BP (Fmm2) / rVV10 / total-energy difference E − E_P63/mmc 8.61 meV/atom
SbGa3Al2N6 (P3m1) / DFT (LDA) / near-Fermi-level density of states (DOS, window half-width ≈ 0.4 eV) 0.215 states/eV per atom
MgGeN<sub>2</sub> (R-3m), -1% isotropic strain within the (0001) plane / MACE-MPA-0+D3(BJ) (machine-learned potential) (remark: without LO-TO splitting) / highest Γ-point phonon frequency 659 1/cm
antiperovskite Sc<sub>3</sub>BPb / MS2 / average volume per atom 21 A^3/atom; vs observed: volume 19.75 Å³/atom (diffraction)
CoCl<sub>2</sub>, 2D slab / DFT-PBE (remark: doubtful: so small a gap may close between the k-points) / calculated electronic band gap 0.1 eV
KNaO (F-43m), at 20 GPa / DFT-PBE / cell parameter a 5.516 Å / mass density 3.090 g/cm3 / average nearest-neighbor distance 2.389 Å / shortest Na–neighbor distance in the first coordination shell 2.389 Å / longest Na–X distance (X = first-shell neighbor) 2.389 Å / relative volume change -26.26 %
Hf<sub>2</sub>PtS<sub>5</sub>Se, 2D slab / DFT-PBE / cell parameter a 3.647 Å / b 18.25 Å / average nearest-neighbor distance 2.487 Å / thickness between the outermost atoms 3.215 Å / shortest Pt–neighbor distance in the first coordination shell 2.424 Å / longest Pt–X distance (X = first-shell neighbor) 2.555 Å
ordered PtReS<sub>3.5</sub>Se<sub>0.5</sub> (P3m1) / DFT-PBE / magnetic moment 0.1 Bohr magnetons per atom
TlGaPAs (P2221) / MACE-MPA-0 (machine-learned potential) / total-energy difference E − E(ordered Pmm2) -1.566 meV/atom
ordered Sn<sub>0.4</sub>Si<sub>0.1</sub>Ge<sub>0.5</sub> (Imm2), +1.5% isotropic strain within the (001) plane / GFN1-xTB (tight binding) / average volume per atom 27 A^3/atom
Zr<sub>4</sub>C<sub>3</sub>N (Pm-3m) / PET-OMat-S (machine-learned potential) / average volume per atom 13 A^3/atom
InGa<sub>2</sub>P<sub>3</sub> (R3), at 3 GPa / revPBE / average electron effective mass 0.11 mₑ
Y<sub>2</sub>OTe<sub>2</sub> (P-6m2), -1% strain applied along the [0001] axis / hybrid DFT (HSE06) / calculated electronic band gap 1.3 eV
VWN<sub>2</sub> (Imm2) / LAK / calculated electronic band gap 0.0 eV
WSnS<sub>4</sub> (P-6m2), +2.4% biaxial strain in (0001), no Poisson relaxation / PBE+D3(BJ) / average nearest-neighbor distance 2.526 Å / shortest S–neighbor distance in the first coordination shell 2.481 Å / longest S–X distance (X = first-shell neighbor) 2.572 Å
Li6S2HCl (C2) / DFT-PBEsol / average volume per atom 17 A^3/atom